Calculated properties

Compound	Symmetry	Case	observed	Method	Remark	Result
MgZnS2	Cm	+2.4% biaxial strain in the (001) plane	-	MACE-MPA-0 (machine-learned potential)	-	volume 22.3 Å³/atom
cubic BaTiO3	-	-1.2% uniaxial strain along [110]	unstrained BaTiO3 (Pm-3m): volume = 12.87 Å³/atom (diffraction)	GGA-PBEsol	-	volume 12.4 Å³/atom
MnFeNi2 intermetallic	P4/mmm	-	-	MEAM (force field)	doubtful: it relaxed to a cell whose proportions differ from the given one's by over 8%	volume 11.6 Å³/atom
ordered Zr0.5Ti0.5Si	Pmn21	+1.6% biaxial strain in the (010) plane	-	rSCAN	-	density of states within about 0.2 eV of the Fermi level 0.277 states/eV per atom
Ni2PdIn3 intermetallic	Cmmm	at 12 GPa	-	r²SCAN	-	volume 16.7 Å³/atom
Ge2WCrTe6	-	2D sheet, +4.8% biaxial strain in its plane	-	PET-OMat-S (machine-learned potential)	-	energy relative to the unstrained cell 34.85 meV/atom; mean in-plane stress, positive in tension 2.512 N/m
ordered MoS0.5Se1.5	-	2D sheet, +2% uniaxial strain along a shortest lattice vector	-	Stillinger-Weber (force field)	-	energy relative to the unstrained cell 3.700 meV/atom; uniaxial stress, positive in tension 1.903 N/m
RuNiCu intermetallic	Fmm2	-	-	LDA	doubtful: it includes the strain energy of another functional's geometry	formation energy 0.36 eV/atom
BiSb3Te6	-	2D sheet, +1.5% biaxial strain in its plane	-	PBEsol+D3(BJ)	-	electron affinity 4.56 eV
WO3 (tungsten oxide)	Pm-3m	+2% biaxial strain in the (001) plane	unstrained WO3 (P21/c): band gap = 2.75 eV	GGA-PBEsol	-	computed band gap 0.43 eV
NbMo2S3Se3	P3m1	-	-	optB88-vdW	-	volume 20.2 Å³/atom
AlTaO4	P-4m2	-	-	GGA-PBEsol	doubtful: it includes the strain energy of another functional's geometry	formation energy -2.77 eV/atom